Ta4Pt5Pd [P4/mmm] (+4.5% uniaxial strain along [100]) was studied in r2SCAN, where its unit-cell edge length c equals 19.85 Å, its calculated density equals 18.46 g/cm3, its average nearest-neighbor distance equals 2.778 Å, its minimum distance from Pd to its nearest neighbors equals 2.787 Å, its d$_{max}$ from Pd to its first coordination shell equals 2.936 Å and its average transverse strain equals -1.330 %.

Within PBEsol, the Ti-Fe-Al compound TiFe$_2$Al [P4/mmm] (-2.25% biaxial strain parallel to (100)) is found to have a unit-cell edge length c of 5.590 Å, a calculated density of 6.643 g/cm3, an average nearest-neighbor distance of 2.473 Å, a minimum distance from Fe to its nearest neighbors of 2.470 Å, a d$_{max}$ from Fe to its first coordination shell of 2.480 Å and a strain component in the direction normal to (100) of 1.924 %.

ordered Cd$_{0.25}$Hg$_{0.75}$Te [I$\bar{4}$2m] (-1% biaxial strain parallel to (100)) was studied in r2SCAN, where its unit-cell edge length c equals 13.01 Å, its calculated density equals 7.217 g/cm3, its average nearest-neighbor distance equals 2.837 Å, its minimum distance from Hg to its nearest neighbors equals 2.840 Å, its d$_{max}$ from Hg to its first coordination shell equals 2.842 Å and its strain component in the direction normal to (100) equals 1.383 %.

the Ti-Sn compound Ti$_2$Sn [P6$_3$/mmc] (+2.4% biaxial strain parallel to (10$\bar{1}$0)) was studied in r2SCAN, where its unit-cell edge length c equals 5.756 Å, its calculated density equals 6.335 g/cm3, its average nearest-neighbor distance equals 2.777 Å, its minimum distance from Sn to its nearest neighbors equals 2.727 Å, its d$_{max}$ from Sn to its first coordination shell equals 3.123 Å and its strain component in the direction normal to (10$\bar{1}$0) equals -1.545 %. When unstrained Ti2Sn (Ni2In type, P63/mmc) is measured, a = 4.653, c = 5.7 Å.

the strontium bismuth tin oxide SrBi$_2$SnO$_6$ [R3] (-1.6% biaxial strain parallel to (10$\bar{1}$0)) was studied in HSE06, where its unit-cell edge length c equals 15.01 Å, its calculated density equals 7.136 g/cm3, its average nearest-neighbor distance equals 2.110 Å, its minimum distance from Bi to its nearest neighbors equals 2.087 Å, its d$_{max}$ from Bi to its first coordination shell equals 3.167 Å and its strain component in the direction normal to (10$\bar{1}$0) equals 9.435 %.

Within r2SCAN, the calcium silver selenide CaAg$_2$Se$_4$ [I4$_1$/a] (remark: doubtful: two programs disagree under PBEsol) is found to have a unit-cell edge length c of 12.33 Å.

Within r2SCAN, the Pt-Co-Ru-Al compound Pt$_2$CoRu$_5$Al$_8$ [I4/mmm] (+1% biaxial strain parallel to (100)) is found to have a unit-cell edge length c of 23.89 Å, a calculated density of 9.046 g/cm3, an average nearest-neighbor distance of 2.547 Å, a minimum distance from Al to its nearest neighbors of 2.510 Å, a d$_{max}$ from Al to its first coordination shell of 3.277 Å and a strain component in the direction normal to (100) of -0.667 %.

Within PBEsol, PuB$_2$C [R$\bar{3}$m] (+3% biaxial strain parallel to (10$\bar{1}$0)) is found to have a unit-cell edge length c of 10.93 Å, a calculated density of 10.11 g/cm3, an average nearest-neighbor distance of 1.746 Å, a minimum distance from B to its nearest neighbors of 1.486 Å, a d$_{max}$ from B to its first coordination shell of 1.511 Å and a strain component in the direction normal to (10$\bar{1}$0) of -1.162 %. Experimentally, unstrained PuB2C (ThB2C-type rhombohedral, R-3m) has a = 6.509, c = 10.818 Å (single crystal, 295 K, hexagonal setting, single-crystal X-ray diffraction).

the Y-Zn-Sn compound YZnSn [P6$_3$/mmc] (+1% biaxial strain parallel to (0001)) was studied in r2SCAN (remark: doubtful: the k-mesh, or the interpolation on it, may be too coarse), where its unit-cell edge length c equals 7.431 Å, its minimum distance from Y to its nearest neighbors equals 3.240 Å, its d$_{max}$ from Y to its first coordination shell equals 3.240 Å and its strain component in the direction normal to (0001) equals -1.309 %.

Within HSE06, Ag7Zr6F31 [R-3] (+1% uniaxial strain along [11-20]) is found to have a unit-cell edge length c of 9.876 Å, a calculated density of 5.560 g/cm3, an average nearest-neighbor distance of 2.172 Å, a minimum distance from Ag to its nearest neighbors of 2.470 Å, a d$_{max}$ from Ag to its first coordination shell of 3.210 Å and an average transverse strain of -0.363 %. Measurements on unstrained Ag7Zr6F31 (R-3) find a = 14.009, c = 9.79 Å (diffraction).

Within r2SCAN, the scandium platinum antimonide ScPt$_5$Sb [P4/mmm] (+3.6% uniaxial strain parallel to [100]) is found to have a unit-cell edge length c of 7.376 Å, a calculated density of 15.49 g/cm3, an average nearest-neighbor distance of 2.710 Å, a minimum distance from Sc to its nearest neighbors of 2.784 Å, a d$_{max}$ from Sc to its first coordination shell of 2.883 Å and an average transverse strain of -1.182 %.

Within PBEsol, ordered Ba$_{0.5}$Sr$_{0.5}$O [P$\bar{6}$m2] (+2% uniaxial strain parallel to [11$\bar{2}$0]) is found to have a unit-cell edge length c of 6.355 Å, a calculated density of 5.807 g/cm3, an average nearest-neighbor distance of 2.593 Å, a minimum distance from O to its nearest neighbors of 2.570 Å, a d$_{max}$ from O to its first coordination shell of 2.694 Å and an average transverse strain of -0.575 %.

ordered Hf$_{0.25}$Zr$_{0.75}$Sb$_{0.5}$P$_{0.5}$ [P3m1] (-1% biaxial strain parallel to (10$\bar{1}$0)) was studied in r2SCAN, where its unit-cell edge length c equals 13.12 Å, its calculated density equals 7.530 g/cm3, its average nearest-neighbor distance equals 2.671 Å, its minimum distance from P to its nearest neighbors equals 2.569 Å, its d$_{max}$ from P to its first coordination shell equals 2.615 Å and its strain component in the direction normal to (10$\bar{1}$0) equals 0.911 %.

Br1 Cl5 Cs2 Ru1 [I4mm] (-1.5% uniaxial strain along [100]) was studied in r2SCAN, where its unit-cell edge length c equals 10.34 Å, its calculated density equals 3.747 g/cm3, its average nearest-neighbor distance equals 2.646 Å, its minimum distance from Cl to its nearest neighbors equals 2.338 Å, its d$_{max}$ from Cl to its first coordination shell equals 2.361 Å and its average transverse strain equals 0.402 %.

Within r2SCAN, La2NiGa10 [I4/mmm] (+3% biaxial strain in the (100) plane) is found to have a unit-cell edge length c of 26.86 Å, a calculated density of 6.761 g/cm3, an average nearest-neighbor distance of 2.628 Å, a minimum distance from Ni to its nearest neighbors of 2.481 Å, a d$_{max}$ from Ni to its first coordination shell of 2.568 Å and a strain component in the direction normal to (100) of -2.508 %. Experiment gives unstrained La2NiGa10 (Ce2NiGa10 type, I4/mmm) a = 4.292, c = 26.41 Å.

Within r2SCAN+rVV10, C$_5$H$_{12}$O$_4$ [I$\bar{4}$] (remark: doubtful) is found to have a unit-cell edge length c of 8.302 Å. Measurements on it find a = 6.087, c = 8.496 Å (15 K, diffraction).

Within r2SCAN, α-Sr2VO4 [I4/mmm] (-1% biaxial strain in the (100) plane) is found to have a unit-cell edge length c of 12.61 Å, a calculated density of 5.310 g/cm3, an average nearest-neighbor distance of 2.084 Å, a minimum distance from Sr to its nearest neighbors of 2.465 Å, a d$_{max}$ from Sr to its first coordination shell of 2.687 Å and a strain component in the direction normal to (100) of 0.742 %. Experiment gives unstrained Sr2VO4 (I4/mmm) a = 3.839, c = 12.548 Å (powder, 305 K, synchrotron XRD).

KRhF6 [R-3] (-1% biaxial strain in the (10-10) plane) was studied in r2SCAN, where its unit-cell edge length c equals 7.128 Å, its calculated density equals 3.811 g/cm3, its average nearest-neighbor distance equals 1.986 Å, its minimum distance from K to its nearest neighbors equals 2.789 Å, its d$_{max}$ from K to its first coordination shell equals 2.922 Å and its strain component in the direction normal to (10$\bar{1}$0) equals 0.755 %. Experiment gives unstrained KRhF6 (R-3) a = 7.406, c = 7.271 Å (single crystal, 158 K, single-crystal XRD).

Within r2SCAN, Ag$_6$AsPO$_8$ [R3] (-3% biaxial strain parallel to (10$\bar{1}$0)) is found to have a unit-cell edge length c of 10.26 Å, a calculated density of 6.592 g/cm3, an average nearest-neighbor distance of 1.864 Å, a minimum distance from Ag to its nearest neighbors of 2.236 Å, a d$_{max}$ from Ag to its first coordination shell of 2.605 Å and a strain component in the direction normal to (10$\bar{1}$0) of 4.755 %.

Within r2SCAN+D3(BJ), C$_8$H$_8$N$_2$O$_2$ [C2/c] is found to have a unit-cell edge length c of 7.584 Å, a calculated density of 1.522 g/cm3, an average nearest-neighbor distance of 1.117 Å, an angle β between the conventional lattice vectors a and c of 119.3 °, a minimum distance from C to its nearest neighbors of 1.081 Å and a d$_{max}$ from C to its first coordination shell of 1.452 Å. When it is measured, a = 10.186, b = 11.051, c = 7.654 Å (133 K, on the paper's own axes).

Li3O2 [R-3m] was studied in PBEsol (remark: doubtful), where its unit-cell edge length c equals 6.396 Å.

Within PBEsol, ordered Fe$_3$Sn$_{0.5}$Si$_{0.5}$ [P4/mmm] (FM state) (remark: doubtful) is found to have a unit-cell edge length c of 6.003 Å.

kesterite-type Cu$_2$ZnSnSe$_4$ (+1.5% biaxial strain parallel to (110)) was studied in r2SCAN, where its unit-cell edge length c equals 11.56 Å, its calculated density equals 5.527 g/cm3, its average nearest-neighbor distance equals 2.453 Å, its minimum distance from Sn to its nearest neighbors equals 2.590 Å, its d$_{max}$ from Sn to its first coordination shell equals 2.603 Å and its strain component in the direction normal to (110) equals -1.146 %. Measurements on unstrained Cu2ZnSnSe4 (I-4) find a density of 5.643 g/cm³ (calculated from measured lattice parameters). Measurements on unstrained Cu2ZnSnSe4 (tetragonal, I-4) find c = 11.347 Å.

Within HSE06+D3, orthorhombic CHN [Imm2] is found to have a unit-cell edge length c of 4.241 Å, a calculated density of 1.093 g/cm3 and an average nearest-neighbor distance of 1.106 Å.

Within r2SCAN, AgCuF6 [R-3] (remark: doubtful) is found to have a unit-cell edge length c of 13.57 Å.

Within r2SCAN, the lanthanum tantalum germanide LaTa$_2$Ge$_2$ [I4/mmm] (+0.75% biaxial strain parallel to (100)) is found to have a unit-cell edge length c of 12.31 Å, a calculated density of 10.31 g/cm3, an average nearest-neighbor distance of 2.782 Å, a minimum distance from La to its nearest neighbors of 3.199 Å, a d$_{max}$ from La to its first coordination shell of 3.199 Å and a strain component in the direction normal to (100) of -0.901 %.

Within r2SCAN, the Hf-Zr-Zn compound HfZr$_4$Zn [P4/mmm] (+1.5% biaxial strain parallel to (100)) is found to have a unit-cell edge length c of 12.70 Å, a calculated density of 7.673 g/cm3, an average nearest-neighbor distance of 3.051 Å, a minimum distance from Zn to its nearest neighbors of 2.928 Å, a d$_{max}$ from Zn to its first coordination shell of 3.269 Å and a strain component in the direction normal to (100) of -1.427 %.

Within r2SCAN, TiAl3-type Pd$_3$In [I4/mmm] (-1.5% uniaxial strain parallel to [100]) is found to have a unit-cell edge length c of 7.626 Å, a calculated density of 11.25 g/cm3, an average nearest-neighbor distance of 2.785 Å, a minimum distance from Pd to its nearest neighbors of 2.783 Å, a d$_{max}$ from Pd to its first coordination shell of 2.899 Å and an average transverse strain of 0.611 %. In the lab, unstrained Pd3In (I4/mmm) shows a = 4.1, c = 7.476 Å.

Au2Cu [Fmmm] (I4/mmm order) was studied in r2SCAN, where its unit-cell edge length c equals 11.39 Å, its calculated density equals 16.25 g/cm3 and its average nearest-neighbor distance equals 2.682 Å.

Within r2SCAN, the cobalt zirconium silicide Co$_2$ZrSi$_2$ [I4/mmm] (-3% uniaxial strain parallel to [100]) is found to have a unit-cell edge length c of 9.675 Å, a calculated density of 6.723 g/cm3, an average nearest-neighbor distance of 2.335 Å, a minimum distance from Co to its nearest neighbors of 2.204 Å, a d$_{max}$ from Co to its first coordination shell of 2.233 Å and an average transverse strain of 0.858 %.

Within r2SCAN, Zr$_4$GaSiC$_2$ [P$\bar{6}$m2] (-1.2% biaxial strain parallel to (10$\bar{1}$0)) is found to have a unit-cell edge length c of 13.65 Å, a calculated density of 6.182 g/cm3, an average nearest-neighbor distance of 2.437 Å, a minimum distance from Zr to its nearest neighbors of 2.286 Å, a d$_{max}$ from Zr to its first coordination shell of 2.325 Å and a strain component in the direction normal to (10$\bar{1}$0) of 0.758 %.

Pb2SeBr2 [R-3m] (-3.6% uniaxial strain along [1-100]) was studied in r2SCAN+rVV10, where its unit-cell edge length c equals 30.05 Å, its calculated density equals 6.724 g/cm3, its average nearest-neighbor distance equals 3.033 Å, its minimum distance from Se to its nearest neighbors equals 3.055 Å, its d$_{max}$ from Se to its first coordination shell equals 3.087 Å and its average transverse strain equals 1.246 %.